First-principles data

We ran r2SCAN on LiBO2 (space group I-42d) and found that its highest hole effective mass in any crystal direction is 1.99 m0, its energy separation to the next band at the valence band maximum is 0.28 eV, its minimum interband spacing to the next-higher band over near-edge electron states is 0.94 eV, its minimum VB1–VB2 splitting over states near the VBM is 0.19 eV, its splitting between the spin-up and spin-down conduction band minima is 0.00 eV and its splitting between the spin-up and spin-down valence band maxima is 0.00 eV.
When Tl2Ge4O9 (space group P63/m) is calculated with r2SCAN, the highest hole effective mass in any crystal direction is 2.68 m0, the energy separation to the next band at the valence band maximum is 0.27 eV, the minimum interband spacing to the next-higher band over near-edge electron states is 0.76 eV, the minimum VB1–VB2 splitting over states near the VBM is 0.04 eV, the splitting between the spin-up and spin-down conduction band minima is 0.00 eV and the splitting between the spin-up and spin-down valence band maxima is 0.00 eV.
We ran r2SCAN on lead metavanadate (space group No. 160) and found that its highest hole effective mass in any crystal direction is 3.03 m0, its energy separation to the next band at the valence band maximum is 0.71 eV, its minimum interband spacing to the next-higher band over near-edge electron states is 0.09 eV, its minimum VB1–VB2 splitting over states near the VBM is 0.14 eV and its complexity factor Nv*K* for electrons is 5.1.
When GaSe (space group P-6m2) is calculated with r2SCAN, the highest hole effective mass in any crystal direction is 1.37 m0, the energy separation to the next band at the valence band maximum is 1.30 eV, the minimum interband spacing to the next-higher band over near-edge electron states is 0.80 eV, the minimum VB1–VB2 splitting over states near the VBM is 1.11 eV and the electron effective mass averaged in the layer plane from r2SCAN is 0.14 m0. Measurements on it find a hole mass of 1.1 m_e (epsilon (AB stacking), in the basal plane, 85 K, ARPES).
When Mn2SbBr (space group R-3m) is calculated with r²SCAN+rVV10, the highest hole effective mass in any crystal direction is 3.28 m0, the energy separation to the next band at the valence band maximum is 0.00 eV, the minimum interband spacing to the next-higher band over near-edge electron states is 0.49 eV and the minimum VB1–VB2 splitting over states near the VBM is 0.00 eV.
When Ga2CdI2Br6 (space group No. 147) is calculated with r2SCAN (remark: or more), the highest hole effective mass in any crystal direction is 50 m0.
We ran r²SCAN+rVV10 on silver tungsten sulfide (space group No. 121) and found that its highest hole effective mass in any crystal direction is 39.09 m0, its energy separation to the next band at the valence band maximum is 0.30 eV, its minimum interband spacing to the next-higher band over near-edge electron states is 0.00 eV and its minimum direct VB1–VB2 splitting near the VBM is 0.22 eV.
When TlCuHfSe3 (space group Cmcm) is calculated with a calculation of effective masses (r²SCAN on HSE06's structure, without spin-orbit coupling) (remark: or more), the highest hole effective mass in any crystal direction is 50 m0.
We ran PBE on Bi2RbF7 (space group No. 35) and found that its highest hole effective mass in any crystal direction is 3.63 m0, its DOS effective mass md* for holes is 2.50 m0, its energy separation to the next band at the valence band maximum is 0.80 eV, its minimum VB1–VB2 splitting over states near the VBM is 0.39 eV, its electron–hole mass asymmetry (larger mean mass divided by smaller) is 1.39 and its max(⟨me*⟩, ⟨mh*⟩) is 1.33 m0.
We ran r²SCAN+rVV10 on stannite ZnCu2SiTe4 (space group No. 121) and found that its highest hole effective mass in any crystal direction is 0.42 m0, its energy separation to the next band at the valence band maximum is 0.00 eV, its minimum interband spacing to the next-higher band over near-edge electron states is 1.06 eV, its minimum VB1–VB2 splitting over states near the VBM is 0.00 eV and its complexity factor Nv*K* for electrons is 2.0.